Simulation summary

- X2-Y2SiO5 (space group C2/c): r2SCAN+rVV10 E_f -3.71 eV per atom [experimental value: formation enthalpy = -2868 kJ/mol, or -3.716 eV/atom (high-temperature drop solution calorimetry)]
- zinc-blende AlN: HSEsol E_f -1.57 eV per atom [experimental value: AlN (wurtzite, P63mc): formation enthalpy = -318.4 kJ/mol (300 K)]
- BiTeCl (space group P6_3mc): vdW-DF3-opt2 E_f -0.66 eV per atom [experimental value: formation enthalpy = -165 kJ/mol, or -0.571 eV per atom (give or take 0.023, at 298 K, from vapour pressures)]
- CsCl-type NH4Cl (space group P-43m): vdW-DF-cx E_f -0.64 eV per atom [experimental value: NH4Cl (II, Pm-3m): formation enthalpy = -75.18 kcal/mol (298 K)]
- berthierite (FeSb2S4) (space group Pnma): r2SCAN, corrected for spin-orbit coupling E_f -0.34 eV per atom [experimental value: formation enthalpy = -256.2 kJ/mol (298.15 K, critical compilation of equilibrium and calorimetric data)]
- FeGe(OH)6 (space group P1): revTPSS E_f -1.03 eV per atom
- ZrGeTe4 (space group Cmc2_1): r2SCAN, corrected for spin-orbit coupling E_f -0.59 eV per atom
- Ruddlesden-Popper Ba3Zr2S7 (space group P4_2/mnm): GGA-PBEsol E_f -1.95 eV per atom
- ZnCo2O4 (space group Fd-3m): MS2 E_f -1.56 eV per atom
- xenotime YPO4 (space group I41/amd): LAK E_f -3.31 eV per atom
- MoPt2-type VPt2: optB88-vdW E_f -0.56 eV per atom [experimental value: formation enthalpy = -111.6 kJ/mol (direct synthesis calorimetry at 1473 K)]
- Pr2Te4O11 (space group C2/c): PBE0 E_f -1.83 eV per atom
- NaTl-type LiAl: PET-MAD (a learned potential that was trained on r2SCAN), at its own relaxed structure and not DFT's E_f -0.19 eV per atom [experimental value: formation enthalpy = -13 kcal/mol, or -0.282 eV/atom (298 K)]
- AlB2-type TbB2: HSE06+D3 E_f -0.68 eV per atom
- hexagonal Laves phase ZrAl2: r2SCANh E_f -0.64 eV per atom [experimental value: formation enthalpy = -162 kJ/mol (Knudsen effusion)]
- KNb3O8 (space group Cmcm): r²SCAN E_f -2.85 eV per atom
- 1T-ZrS2 (space group P-3m1): optB88-vdW E_f -1.69 eV per atom [experimental value: formation enthalpy = -577.39 kJ/mol (α, 298 K)]
- rutile OsO2: r2SCANh E_f -1.04 eV per atom [experimental value: formation enthalpy = -294.6 kJ/mol, or -1.018 eV/atom (tetragonal, 298 K)]
- rock-salt ScN (space group Fm-3m): GGA-PBEsol E_f -2.09 eV per atom [experimental value: formation enthalpy = -284.5 kJ/mol (single crystal, 298 K)]
- RhGa3 (space group P4_2/mnm): AM05 E_f -0.44 eV per atom [experimental value: formation enthalpy = -179.6 kJ/mol (powder, high-temperature direct synthesis calorimetry)]
- C14 CaMg2: PET-OMat (a learned potential that was trained on PBE), at its own relaxed structure and not DFT's E_f -0.11 eV per atom [experimental value: formation enthalpy = -39.7 kJ/mol (C14)]
- fangite (Tl3AsS4): rVV10 E_f -0.32 eV per atom
- HfRh3 (space group Pm-3m): HSE06+D3 E_f -0.95 eV per atom
- K3Ta2AsSe11 (space group Cc): HSE E_f -0.82 eV per atom